First-principles data

| Formula | Space group | Method | Bulk modulus B [GPa] | lab value |
|---|---|---|---|---|
| Ga₂Se₅ | I4/m | r²SCAN+rVV10 | 30 | - |
| ZnBeO2 | I-42d | r2SCAN | 183 | - |
| B₃Ba₅CNO₉ | C222₁ | r2SCAN | 66 | - |
| InRhSc₄ | F-43m | r2SCAN | 81 | - |
| trirutile iron tellurate | - | r2SCAN | 200 | - |
| N₃Sc₄ | R-3m | r2SCAN | 144 | - |
| D019 lanthanum trialuminide | - | r2SCAN | 65 | bulk modulus 63 GPa (high-pressure equation of state) |
| S₄Y₂Zn | Pnma | r2SCAN | 70 | - |
| InNaS₂ | R-3m | r²SCAN+rVV10 | 56 | - |
| OTi₃Zn₂ | P4₁32 | r²SCAN+rVV10 | 155 | - |
| F₅MgSb | P2₁/c | r²SCAN+rVV10 | 50 | - |
| BCrNi₂O₅ | Pbam | r²SCAN+U | 199 | - |